DD-RSH-CAM predicts that rhombohedral BN (-1% (0001) biaxial strain) has a theoretical energy band gap of 6.52 eV. In the lab, unstrained BN (3-layer polytype, R3m) shows an optical gap of 5.95 eV (8 K, micro-photoluminescence).
HSE06 predicts that cubic Ir1 Li1 P1 Sc1 (F-43m) has a theoretical E<sub>g</sub>^dir of 0.810 eV.
OFR2 predicts that tetragonal Be2 Se1 Te1 (I-42d) (+0.75% (100) biaxial strain) has a V/N of 19.8 Å³/atom.
r2SCAN+SOC predicts that orthorhombic Cu1 Mo2 Ni1 (Pmm2) has a V/N of 13.2 Å³/atom.